Calculated properties

We ran r²SCAN+D3(BJ) on the neutral fluorine vacancy (12-fold site) in Na2ThF6 [P321, No. 150] (periodic cell with 27 atoms) and found that its total magnetization of the cell is 1 μB and its highest spin moment of any atom is 0.117 μB.
When Pb substituting for Sn (3-fold site) in SnSTe [R3m] (1 in 8) is calculated with MACE-MPA-0 (machine-learned potential), the substitution energy E_sub is 0.3 eV.
When Pt9ZnSn2 [P4/mmm] is calculated with DFT-HSE06, the average DOS within approximately ±0.4 eV of the Fermi level is 0.435 states/eV per atom.
Experiment gives Ba (Im-3m) a work function of 2.48 eV (polycrystal, photoelectric). When hexagonal close-packed Ba (10-10) (thickness t = 3.8 Å) is calculated with DFT-PBEsol, the work function φ is 2.4 eV.
We ran DFT-r2SCAN on a (010) film of Sc3Sb2Te (about 12 Å thick ({110} on the underlying cubic axes), with Bi for the outermost Sb) and found that its work function φ is 4.0 eV.
Experimentally, Sb2SeTe2 (alloy, R-3m) has a band gap of 0.24 eV (300 K, infrared transmission). When Sb2SeTe2 [P-1] is calculated with AK13, the theoretical largest gap near EF is 0.516 eV and the theoretical HOMO-LUMO gap is 0.516 eV.
When the neutral platinum vacancy in PtCu6 [R-3m, No. 166] (28-atom host supercell, Cu-rich regime) is calculated with r²SCAN+SOC (remark: doubtful: it includes the strain energy of another functional's geometry), the formation energy E_f is 1.1 eV.
We ran WC on Li2TeF6 [P312, No. 149] and found that its directionally averaged hole effective mass (harmonic mean) is 2.198 mₑ, its VRH shear modulus G is 16.08 GPa, its Young's modulus (Voigt–Reuss–Hill average) is 41.76 GPa, its elastic stiffness c11 is 65.44 GPa, its elastic stiffness c12 is 28.35 GPa and its elastic stiffness c13 is 21.59 GPa.
We ran MS-PBEl on a sheet of Te2As2S [R-3m] (1 layer) and found that its electron band mass is 0.09 mₑ.
When CaBi2O6 [P4_2/mnm, No. 136] is calculated with DFT-r2SCAN, the lattice constant a is 5.013 Å and the lattice constant c is 10.11 Å.
We ran r²SCAN+rVV10 on the (110) surface of V5MoMn4 [P4/mmm] (8.1 Å film) and found that its average DOS within approximately ±0.2 eV of the Fermi level is 0.863 states/eV per atom.
Experimentally, Th3As4 (I-43d) has a band gap of 0.43 eV (experimental value quoted from the Gmelin handbook). When Th3P4-type Th3As4 is calculated with r²SCAN-L, the theoretical largest gap near EF is 0.555 eV and the theoretical HOMO-LUMO gap is 0.555 eV.
We ran DFT-r2SCAN on the (100) surface of Mn2Pt5Zn [Pbam] (5.4 Å film) and found that its theoretical band-gap energy is 0.0 eV.
We ran DFT-r2SCAN on lead incorporated on the indium sublattice in ScZrIn [P6_3/mmc, No. 194] (1 in every 12 substituted) (remark: doubtful: the cells may differ in a second way, such as a distortion that only some of them made, so their differences needn't come from the stated change) and found that its average DOS within approximately ±0.4 eV of the Fermi level is 1.089 states/eV per atom.
When zinc incorporated on the copper sublattice in TlCuHfSe3 [Cmcm, No. 63] (1 in every 6 substituted) is calculated with DFT-HSE06, the theoretical largest gap near EF is 1.374 eV and the theoretical HOMO-LUMO gap is 0.000 eV.
We ran DFT (LDA) on the neutral antimony vacancy (next to 2 Fe and 8 Zr) in Zr10FeSb5 [C2, No. 5] (periodic cell with 32 atoms) and found that its average DOS within approximately ±0.4 eV of the Fermi level is 1.034 states/eV per atom, its spin polarisation near the Fermi level is 0.08 % and its highest spin moment of any atom is 2.002 μB.